At the DFT (r2SCAN) level, Zr$_2$BN (Cmcm, #63) shows a calculated band gap E$_g$ of 0.00 eV. According to DFT (r2SCAN), the TiSnS$_2$ (01$\bar{1}$2) surface (R$\bar{3}$m, #166) has a work function φ of 4.57 eV. According to hybrid DFT (HSE06), Cr$_4$SnS$_8$ (F$\bar{4}$3m, #216) has a calculated minimum direct band gap of 0.90 eV. According to Boltzmann equation in r2SCAN, with Mg's mass set to 112.4, chalcopyrite MgSiAs$_2$ (I$\bar{4}$2d, #122) (temperature: 300, mass of: Mg, mass: 112.4) has a κ$_l$,avg (300 K, BTE, r2SCAN, mass of one element modified) of 10.38 W/(m K), a largest principal value of the r2SCAN BTE lattice thermal conductivity tensor at 300 K with the mass of one element artificially altered of 10.76 W/(m K), a lowest directional κ$_L$ at 300 K (r2SCAN, phonon BTE, mass of one element altered) of 9.61 W/(m K), a ratio of maximum to minimum directional lattice thermal conductivity at 300 K from the Boltzmann transport equation with r2SCAN and an altered atomic mass for one element of 1.12, a r2SCAN BTE isotope-pure κ$_{ph}$ at T = 300 K, averaged over directions, with one element assigned a different mass of 10.84 W/(m K) and a mean fractional linewidth ⟨Γ/ω⟩ at T = 300 K from the phonon BTE (r2SCAN, one element assigned a different mass) of 0.72 %. According to hybrid DFT (HSE06), CuBe2GaSe4 (I-42m) has a calculated band gap E$_g$ of 2.76 eV. According to r2SCAN+rVV10, Bi$_2$SeS$_2$ (R$\bar{3}$m, #166) has an enthalpy of formation of -0.41 eV atom⁻¹. At the DFT (r2SCAN) level, β-BiTaO$_4$ shows an enthalpy of formation of -2.42 eV atom⁻¹. At the derived from displacements and Berry phases for the dielectric response (r2SCAN+U) level, CaLaFeTaO$_6$ (Pc, #7) shows an average frequency ω$_{avg}$ of the polar lattice vibrations of 196 cm⁻¹. At the DFT (r2SCAN) level, the TaMo$_7$ (112) surface (Immm, #71) shows a surface energy per unit area of 3.25 J/m^2. In experiments on Gd6WO12 (phase not stated), the formation enthalpy is -6410.3 kJ/mol (298 K). According to DFT (r2SCAN), Gd$_6$WO$_{12}$ (R$\bar{3}$, #148) has an enthalpy of formation of -3.53 eV atom⁻¹. Measurements on YNbO4 (C2/c) find a band gap of 4.56 eV (monoclinic fergusonite, powder, 300 K, diffuse reflectance) and an optical gap of 4.4 eV (luminescence excitation spectrum). According to hybrid DFT (HSE06), M-YNbO$_4$ has a calculated minimum direct band gap of 5.38 eV and a calculated band gap with SOC of 5.24 eV. According to DFT (r2SCAN), Fe$_3$Zn (Cmmm, #65) has an enthalpy of formation of 0.00 eV atom⁻¹.